Task: estimate the DFT-r2SCAN result for Mg8Hg3RuS12 (P1).
Answer: ΔHf -1.09 eV/atom

Q: What does G₀W₀@r2SCAN (with r2SCAN's spin-orbit coupling added) give for rock-salt BaO (Fm-3m)?
A: The calculated direct QP gap (G₀W₀+SOC) is 3.81 eV and the calculated energy difference between the lowest direct and fundamental quasiparticle gaps (G₀W₀ including spin–orbit coupling) is 0.00 eV.

Q: What does DFT-r2SCAN give for the (20-21) surface of hcp Al (P63/mmc)?
A: The WF is 4.18 eV.
When Al (Fm-3m) is measured, the work function is 4.28 eV (clean metal electrode).

Q: What does a hydrogen-like model (on r2SCAN+rVV10's band mass) give for the nitrogen interstitial (N_i) in orthorhombic In4Te3 (Pnnm) (remark: a hydrogen-like estimate)?
A: The acceptor ionisation energy (EA − EV) is 0.00 eV and the depth of the defect's deepest level from the nearer band edge is 0.00 eV.

Q: What does r2SCAN+rVV10 give for 3R-GaSe?
A: The calculated Eg^dir is 1.43 eV.
In experiments on GaSe (R3m), the band gap is 2.0 eV.

Task: estimate the r2SCAN+rVV10 result for the (001) surface of Y5AgTe4 (I4/m).
Answer: γ_surf 0.69 J m⁻²

Task: estimate the r2SCAN+rVV10 result for a (01-14)-oriented trigonal In3PS3 surface (P3m1) (remark: may be polar).
Answer: γ_surf 0.62 J m⁻²

Task: estimate the G0W0 with spin-orbit coupling result for monoclinic Ca3Ga2N4 (C2/c).
Answer: calculated VBM–CBM gap 3.48 eV

Task: estimate the DFT-r2SCAN result for Al2MoO6 (P42/mnm).
Answer: ΔHf -2.73 eV/atom

Task: estimate the r2SCAN+rVV10 result for triclinic Ir2OsTe8 (P-1).
Answer: ΔHf -0.24 eV/atom

Task: estimate the r2SCAN+rVV10 result for a (1 0 0)-oriented orthorhombic As2Se2S surface (Pnma).
Answer: EA (semi-local DFT) 4.61 eV and VBM depth below vacuum (semi-local functional) 5.28 eV

Task: estimate the DFT-PBEsol result for the (130) surface of Hf3SnC (Cmcm).
Answer: WF 4.05 eV

Q: What does DFT-HSE06 give for orthorhombic CdCrO4 (Cmcm)?
A: The calculated Eg^dir is 3.53 eV and the calculated fundamental gap including spin–orbit effects is 3.53 eV.

Task: estimate the DFT-r2SCAN result for orthorhombic K2ZnSiO4 (Pca21).
Answer: hole polaron level above the VBM 1.82 eV and self-trapping energy EST of a hole 0.65 eV

Task: estimate the DFT-r2SCAN result for Ti3ZnC2 (P63/mmc).
Answer: density 5.14 g/cm³, decomposition energy ΔEd (compound minus competing phases) 31 meV/atom, energy of cohesion 5.90 eV/atom and Fermi-level density of states 0.33 per eV per atom

Q: What does DFT-r2SCAN give for a neutral O vacancy in Ba3LaIr2O9 (P63/mmc)?
A: The M_tot(with vacancy) − M_tot(pristine) is -0.12 μ_B.

Task: estimate the the study of a defect (r2SCAN, against HSE06's band edges) result for the hydrogen interstitial (H_i) in tetragonal Bi2O2Te (I4/mmm).
Answer: defect formation enthalpy at mid-gap EF under the growth conditions most favourable to the defect 1.14 eV

Q: What does DFT-r2SCAN give for C15 TiCr2?
A: The G is 79 GPa and the elastic modulus is 211 GPa.

Q: What does band alignment (HSE06, as a correction to r2SCAN+rVV10) give for a (1 1 0)-oriented zinc-blende MgTe surface?
A: The HER driving force of conduction-band electrons at pH 7 from HSE06 is 1.18 eV, the OER driving force of photogenerated holes at pH 7 from HSE06 is 1.08 eV and the limiting overpotential available for splitting neutral water on the most stable crystal face at the HSE06 level is 1.08 eV.

Task: estimate the DFT-r2SCAN result for a (10-11)-oriented hexagonal Gd2Co7B3 surface (P6/mmm).
Answer: γ_surf 2.36 J m⁻²

Q: What does DFT-r2SCAN give for a (2 0 -3)-oriented triclinic La8Sc7InO24 surface (P-1)?
A: The γ_surf is 1.23 J m⁻².

Q: What does DFT-r2SCAN give for orthorhombic PaCr2B6 (Immm)?
A: The atomic volume is 9.1 Å³ per atom.

Q: What does G0W0 with spin-orbit coupling give for AgGaGeSe4 (I-4)?
A: The calculated VBM–CBM gap is 2.30 eV.
Experiment gives AgGaGeSe4 (tetragonal) a band gap of 2.27 eV.

Task: estimate the DFT-r2SCAN result for rhombohedral Sr24Nb15VO64 (R3m).
Answer: magnetic moment 0.00 μB per atom

Q: What does r2SCAN+U+rVV10 give for a (0 0 1)-oriented K2NiF4-type Sr2TiO4 surface?
A: The EA (semi-local DFT) is 1.53 eV and the VBM depth below vacuum (semi-local functional) is 4.15 eV.

Q: What does r2SCAN+rVV10 give for orthorhombic TiSBr (Pmmn)?
A: The density is 4.07 g/cm³, the decomposition energy ΔEd (compound minus competing phases) is 20 meV/atom and the Fermi-level density of states is 0.33 per eV per atom.

Task: estimate the DFT-r2SCAN result for monoclinic Mn2Al2Sb (C2/m).
Answer: largest atomic magnetic moment 3.18 μ_B, net magnetization 0.00 T, abs(P(EF)) 0.00 % and ferromagnetic stabilization energy relative to the lowest competing magnetic order -89 meV per magnetic atom

Q: What does r2SCAN+rVV10 give for a (1 1 1)-oriented cubic PdIn2 surface (Fm-3m)?
A: The WF is 4.24 eV.

Q: What does DFT-r2SCAN give for orthorhombic Ru3Al2Ge (Cmmm)?
A: The density is 8.96 g/cm³, the decomposition energy ΔEd (compound minus competing phases) is -12 meV/atom, the energy of cohesion is 5.59 eV/atom and the Fermi-level density of states is 0.60 per eV per atom.

Task: estimate the DFT-r2SCAN result for a (1 0 0)-oriented orthorhombic Ta2Be3 surface (Cmcm).
Answer: WF 4.16 eV

Q: What does r2SCAN+rVV10 give for ThMo2Ge2C (P4/mmm)?
A: The bulk modulus B0 is 193 GPa.

Task: estimate the DFT-r2SCAN result for tetragonal Nb2Ge (I4/mcm).
Answer: atomic volume 17.0 Å³ per atom